Compound  Space group  Case  expt.  Method  Volume [A^3/atom]
β-TiPt  -  -  volume 16.26 Å³/atom (diffraction)  EAM (force field)  16.7
orthorhombic AgAl3  Cmmm  -0.8% uniaxial deformation along [010]  -  PBEsol  16.2
orthorhombic HfZrNb2O8  Pmm2  under biaxial strain of +2.25% in the (001) plane  -  PBE  11.5
MgHfSb2  R-3m  -  -  PET-OMAD-S (machine-learned potential)  24.8
orthorhombic VSi  Cmmm  -  -  MACE-MPA-0 (machine-learned potential)  13.0
trigonal CdZnTe2  P3m1  +0.75% uniaxial deformation along [11-20]  -  PBE  32.9
rhombohedral GaInO3  R3c  -  GaInO3 (P63/mmc): volume 11.42 Å³/atom (diffraction)  PBEsol  11.1
sulvanite-type Cu3TaSe4  -  +0.8% uniaxial deformation along [111]  -  r²SCAN  22.8
γ-TiFeH2  Cmmm  -  TiFeH2 (P2/m): volume 7.78 Å³/atom (diffraction)  MACE-MPA-0 (machine-learned potential)  7.4
Mg3ZnO4  Cmmm  -  -  SevenNet-l3i5 (machine-learned potential)  9.8
As2Te3  C2/m  -  volume 28.47 Å³/atom (diffraction)  PBE+D3(BJ)  27.5
HgZnO2  P3m1  -  -  SevenNet-0 (machine-learned potential)  15.1
trigonal Si3C  P3m1  under biaxial strain of +1.6% in the (0001) plane  -  r²SCAN  15.4
tetragonal BaSrIrO4  I4mm  -3% uniaxial deformation along [100]  -  MACE-MPA-0 (machine-learned potential)  14.9
monoclinic Zr2Ni2GeSi3  Pm  -  -  PBE  15.6
BaMoP2O8  C2/m  +1% biaxial strain in the (001) plane  unstrained BaMoP2O8 (C2/m): volume 14.06 Å³/atom (diffraction)  PBEsol  14.4
Sc4InN5  C2/m  -  -  PBEsol  11.4
MnFeCo  I4mm  -2% uniaxial strain along [100]  -  PBEsol  11.0
monoclinic HfZrSn2S8  Pm  under biaxial strain of -1% in the (001) plane  -  PBE+D3(BJ)  22.1
tetragonal Ba2TiMoO6  P4/mmm  under biaxial strain of -0.5% in the (001) plane  -  PET-OMAD-S (machine-learned potential)  12.7
ZrN  F-43m  -  ZrN (Fm-3m): volume 11.99 Å³/atom (diffraction)  PBE  15.3
tetragonal Co3Pt2Cu3  P4mm  under biaxial strain of -1% in the (001) plane  -  EAM (force field)  11.8
B2 NiSi  Pm-3m  -  NiSi (Pnma): volume 12.15 Å³/atom (diffraction)  MACE-MPA-0 (machine-learned potential)  11.1
tetragonal KLaSn2O6  P4/mmm  -  -  r²SCAN  13.4
WNb3Te8  Imm2  -  -  rev-vdW-DF2  26.3
Ti2MoN3  P-3m1  -  -  r²SCAN  9.7
CuAlCr4S8  F-43m  at 6 GPa  -  SevenNet-0 (machine-learned potential)  16.6
monoclinic TiSiN2O  Cm  -  -  SevenNet-0 (machine-learned potential)  13.4
cubic BaTiO3  Pm-3m  +1% uniaxial strain along [110]  unstrained BaTiO3 (Pm-3m): volume 12.86 Å³/atom (diffraction)  PBEsol  12.6
orthorhombic HfZrTi2O8  C222  +3% uniaxial deformation along [010]  -  r²SCAN  12.9
CoZnOS  P3m1  -  -  PBEsol  14.6
trigonal ZnGeN2  P3m1  under biaxial strain of +2.4% in the (10-10) plane  unstrained ZnGeN2 (Pna21): volume 11.40 Å³/atom (diffraction)  PET-OMAD-S+D3(BJ) (machine-learned potential)  11.6